Computed values

With PET-MAD-S 1.6 (machine-learned potential), we obtain for Zr<sub>5</sub>Al<sub>2</sub>C<sub>3</sub> (space group #166) a formation energy per atom of -0.84 eV atom⁻¹.
Calculations on AgCu<sub>2</sub>Sn (space group #216) with GGA-PBE yield a density of states within about 0.2 eV of the Fermi energy of 0.223 states/eV per atom and an average band velocity magnitude at E<sub>F</sub> of 11.81 10⁵ m/s.
With GGA-PBEsol, we obtain for a sheet of Hf2VSe6 (-1.2% biaxial strain in its plane) an average nearest-neighbor distance of 2.562 Å, an out-of-plane distance between the outermost atoms of 3.266 Å, a min. Hf–1NN distance of 2.599 Å and a longest Hf–neighbour distance in the first coordination sphere of 2.671 Å.
Calculations on hexagonal cadmium(II) telluride (-2% (0001) biaxial strain) with GGA-PBE yield a directional harmonic mean hole mass ⟨1/m<sub>h</sub>*⟩⁻¹ of 0.165 m_0, an E<sub>strained</sub> − E<sub>unstrained</sub> of 6.592 meV per atom and a direction-averaged in-plane stress σ<sub>ip</sub> (positive for tension) of -1.368 GPa. When unstrained CdTe (zincblende, F-43m) is measured, the hole mass is 0.66 m_e (77 K).
With LDA, we obtain for titanium (space group #225) a V/N of 16.1 Å3/atom. Experiment gives Ti (P63/mmc) a volume of 17.64 Å³/atom (diffraction).
With SevenNet-0 (machine-learned potential), we obtain for ordered NaTa<sub>0.5</sub>Nb<sub>0.5</sub>O<sub>3</sub> (space group #123) a lowest Γ-point phonon frequency excluding acoustic modes (imaginary reported as negative) of -146.3 cm-1.
Calculations on Ti<sub>3</sub>CoPd<sub>2</sub>Ge<sub>3</sub> (space group #38) with AM05 yield a density of states within about 0.2 eV of the Fermi energy of 0.755 states/eV per atom.
Calculations on PbTi<sub>2</sub>HfO<sub>6</sub> (space group #123) with GGA-PBE yield a lowest Γ-point phonon frequency excluding acoustic modes (imaginary reported as negative) of -201.4 cm-1.
Calculations on dicopper antimonide (space group #129) (uniaxial strain ε = -1.5% along [110]) with r²SCAN yield an a of 3.984 Å, a c-axis lattice parameter of 6.078 Å, a ρ of 8.567 g/cc, an average nearest-neighbor distance of 2.593 Å, a min. Cu–1NN distance of 2.566 Å and a longest Cu–neighbour distance in the first coordination sphere of 2.855 Å. Experimentally, unstrained Cu2Sb (P4/nmm) has a = 4.001, c = 6.104 Å (diffraction) and a density of 8.339 g/cm³.
Calculations on MgB2H8 (space group P42nm) (+0.5% biaxial strain in the (100) plane) with LDA yield an electron band mass of 0.52 m_0.
With r²SCAN, we obtain for Ta<sub>2</sub>Nb<sub>2</sub>CN<sub>3</sub> (space group #8) (uniaxial strain ε = +3% along [100]) a density of states within about 0.2 eV of the Fermi energy of 0.309 states/eV per atom, an E<sub>strained</sub> − E<sub>unstrained</sub> of 8.507 meV per atom and a uniaxial tensile stress (negative in compression) of 8.131 GPa.
Calculations on Sc<sub>5</sub>Al<sub>2</sub>N<sub>7</sub> (space group #166) with GGA-PBE yield a V/N of 10.7 Å3/atom.
Calculations on TaNbCN (space group #25) (uniaxial strain ε = +1% along [010]) with r²SCAN yield a calculated band gap of 0.00 eV.
Calculations on TiSi<sub>5</sub>C<sub>6</sub> (space group #156) with GGA-PBE yield a formation energy per atom of -0.21 eV atom⁻¹.
With CHGNet 0.3.0+D3(BJ) (machine-learned potential), we obtain for antimonic oxide (space group #63) a V/N of 13.9 Å3/atom. Measurements on Sb2O5 (C2/c) find a volume of 11.37 Å³/atom (diffraction).
Calculations on osbornite (titanium(III) nitride) with GGA-PBE yield a bulk modulus of 276 GPa. In experiments on TiN (Fm-3m), the bulk modulus is 282 GPa (powder, radial X-ray diffraction in a diamond-anvil cell at 54.7 degrees).
With HSE, we obtain for MgPbSn<sub>2</sub>O<sub>6</sub> (space group #146) a calculated band gap of 2.96 eV.
Calculations on PdNiSi2 (space group Pmn21) with GGA-PBE yield a formation energy per atom of -0.48 eV atom⁻¹.
Calculations on HfScW<sub>2</sub>Mo<sub>2</sub> (space group #44) with PET-MAD-S 1.6 (machine-learned potential) yield a formation energy per atom of -0.09 eV atom⁻¹.
Calculations on tantalum(IV) carbide (space group #166) with MACE-MPA-0 (machine-learned potential) yield a V/N of 13.7 Å3/atom. In experiments on TaC (Fm-3m), the volume is 11.04 Å³/atom (diffraction).
With SevenNet-l3i5 (machine-learned potential), we obtain for Ta<sub>3</sub>V<sub>3</sub>C<sub>2</sub>N (space group #143) a V/N of 12.4 Å3/atom.
With PET-OMAD-S+D3(BJ) (machine-learned potential), we obtain for ordered Sn<sub>0.5</sub>Si<sub>0.5</sub>C (space group #186) (-0.8% (0001) biaxial strain) a lowest Γ-point phonon frequency excluding acoustic modes (imaginary reported as negative) of 75.58 cm-1.
With SevenNet-l3i5 (machine-learned potential), we obtain for cadmium metastannate (space group #62) a formation energy per atom of -1.40 eV atom⁻¹.
Calculations on TiVC<sub>2</sub> (space group #166) with GGA-PBE yield a V/N of 9.6 Å3/atom.
With PET-OMat-S (machine-learned potential), we obtain for Li<sub>4</sub>Fe<sub>3</sub>CoO<sub>8</sub> (space group #166) (uniaxial strain ε = -1% along [0001]) a V/N of 9.0 Å3/atom.
With LDA, we obtain for ZrTiN<sub>2</sub>O (space group #9) (-3% (001) biaxial strain) an electron band mass of 1.08 m_0.
Calculations on Al<sub>2</sub>NP (space group #46) with r²SCAN yield a highest Gamma-point phonon wavenumber of the calculated cell of 659.3 cm-1 and a ΔE relative to the R3m configuration of -31.37 meV per atom.
Calculations on a two-dimensional crystal of gallium monosulfide (-3% in-plane biaxial strain) with CHGNet 0.3.0 (machine-learned potential) yield a lowest Γ-point phonon frequency excluding acoustic modes (imaginary reported as negative) of 13.31 cm-1.
With GGA-PBE, we obtain for SnSi<sub>2</sub>O<sub>6</sub> (space group #21) a calculated E<sub>g</sub>^dir of 3.342 eV.
Calculations on MnCoPtNi (space group #47) with vdW-DF2 yield a formation energy per atom of -0.18 eV atom⁻¹.
Calculations on Zr<sub>3</sub>Te<sub>2</sub>S (space group #155) with PET-OMat-S (machine-learned potential) yield a V/N of 22.3 Å3/atom.
With GGA-PBEsol, we obtain for Al3PAsSb (space group P3m1) a directional harmonic mean hole mass ⟨1/m<sub>h</sub>*⟩⁻¹ of 0.245 m_0, a G<sub>H</sub> of 36.37 GPa, a VRH Young's modulus of 92.54 GPa, a single-crystal elastic constant C11 of 122.2 GPa and a single-crystal elastic constant C12 of 42.35 GPa.